ZrVSe<sub>4</sub> (Pc), +0.8% biaxial strain parallel to (001) by PW91 => computed E<sub>g</sub> 0.00 eV
fluorite-type cobalt disilicide, +1.6% biaxial strain parallel to (110) by r²SCAN => computed E<sub>g</sub> 0.00 eV
GeSi<sub>7</sub> (Amm2), at a pressure of 6 GPa by GFN1-xTB (tight binding) => computed E<sub>g</sub> 0.16 eV
LaSi2TaO8 (I-4m2), at 2.5 GPa by GGA-PBEsol => computed E<sub>g</sub> 3.08 eV
Pd<sub>2</sub>SeTe (P-6m2), +1% biaxial strain parallel to (0001) by DFT-LDA => computed E<sub>g</sub> 0.00 eV
magnesium metagermanate (MgGeO<sub>3</sub>) (C2/m), uniaxial strain ∥ [100]: +1.5%, transverse dimensions constant by HSE06@PBE => computed E<sub>g</sub> 4.44 eV; vs measured: unstrained MgGeO3 (Pbca): optical gap = 5.68 eV (polycrystal, 295 K, diffuse reflectance)
nickeline (NiAs) (P63/mmc), -2.4% biaxial strain in the (0001) plane, other dimensions held by GGA-PBEsol => computed E<sub>g</sub> 0.00 eV; vs measured: unstrained NiAs (niccolite, P63/mmc): band gap = 0 eV (metallic, no gap)
B<sub>3</sub>N<sub>2</sub>P (Cm) by GFN1-xTB (tight binding) => computed E<sub>g</sub> 1.36 eV
ruthenium monosilicide (RuSi) (P2<sub>1</sub>3), in the unit cell of NiSi by AM05 => computed E<sub>g</sub> 0.22 eV; vs measured: unstrained RuSi (P213): band gap = 0.26 eV (electrical transport)
NbWVSi<sub>6</sub> (I4mm) by GGA-PBEsol => computed E<sub>g</sub> 0.00 eV
In<sub>5</sub>N<sub>2</sub>P<sub>3</sub> (Imm2), -1.5% uniaxial strain parallel to [100] by vdW-DF-cx => computed E<sub>g</sub> 0.00 eV
CdZn<sub>3</sub>O<sub>4</sub> (Pm), -3% biaxial strain parallel to (001) by HSE => computed E<sub>g</sub> 1.86 eV; vs measured: CdZn3O4 (alloy, P63mc): band gap = 2.46 eV (film, near-band-edge luminescence)
InGa<sub>3</sub>TeSe<sub>3</sub> (P3m1), -1.6% biaxial strain parallel to (0001) by PBE0@PBE => computed E<sub>g</sub> 2.03 eV
MgSnSiO5 (Amm2), +0.8% uniaxial strain along [001] by HSE => computed E<sub>g</sub> 4.08 eV
Mg<sub>3</sub>ZnO<sub>4</sub> (Pm-3m) by GGA-PBE => computed E<sub>g</sub> 2.27 eV
Mn<sub>2</sub>ZnAl (P4/mmm), +0.8% uniaxial strain parallel to [001] by GGA-PBEsol => computed E<sub>g</sub> 0.00 eV